First-principles data

FeRhReO6 in P-421m, no. 113 was studied in r²SCAN+rVV10, where its density equals 7.77 g/cm³ and its cohesive energy equals 5.52 eV/atom. Within r2SCAN meta-GGA, LaI5 in I4122, no. 98 is found to have a volume of 52.6 Å³/atom. FeSeI in Pmn21, no. 31 was studied in r²SCAN+rVV10, where its volume equals 29.9 Å³/atom. Na2La2Sb2O in I4/mmm, no. 139 was studied in r²SCAN+rVV10, where its formation energy equals -1.63 eV/atom. Within the learned potential PET-OMATPES, at its own relaxed structure and not DFT's, Co18In in R-3, no. 148 is found to have a volume in a learned potential, at its own relaxed structure of 11.32 Å³ per atom, a formation energy in a learned potential, at its own relaxed structures of 0.040 eV per atom and an energy above rivals in a learned potential, at its own relaxed structures of 42 meV per atom. Li2TiV2O6 in C2/m, no. 12 was studied in r²SCAN+U, where its largest atomic moment equals 1.47 μB, its magnetisation equals 0.00 T and its lead of parallel spins over the best other order equals -40 meV per magnetic atom. Within r²SCAN+rVV10, Sr2NHF2 in P3m1, no. 156 is found to have a formation energy of -2.54 eV/atom. Within GGA-PBE, Y4Cu7Be2Si7 in Pmm2, no. 25 is found to have a formation energy of -0.54 eV/atom. KCrVO6 in P-1, no. 2 was studied in r²SCAN+rVV10, where its formation energy equals -2.21 eV/atom. NaMn2AcO6 in Fm-3m, no. 225 was studied in r2SCAN meta-GGA, where its formation energy equals -2.46 eV/atom. Within r2SCAN meta-GGA, UTa4N5 in P63/mmc, no. 194 is found to have a density of 15.16 g/cm³, an energy above competing phases of 74 meV/atom, a cohesive energy of 7.46 eV/atom and a states at Fermi level of 0.39 per eV per atom. Within an optimally tuned hybrid (PBE-based), NaCuTe in P4/nmm is found to have a tuned share of exact exchange at short range of 33.8 % and a spread of the Wannier function that it's tuned on of 3.18 Å². arsenic pentafluoride in P63/mmc, no. 194 was studied in r2SCAN meta-GGA, where its volume equals 14.8 Å³/atom. Experimentally, it has a volume of 15.42 Å³/atom (diffraction). NdSBr in P21/c was studied in GGA-PBE (remark: 4f moments left out), where its net magnetic moment equals 0.00 μB/atom. CoTa2O6 in P42/mnm was studied in r²SCAN+U, where its largest atomic moment equals 2.62 μB, its magnetisation equals 0.00 T and its lead of parallel spins over the best other order equals -3 meV per magnetic atom. Within r²SCAN+U, NiRuOF7 in C2/m, no. 12 is found to have a largest atomic moment of 1.69 μB, a magnetisation of 0.00 T and a lead of parallel spins over the best other order of -16 meV per magnetic atom.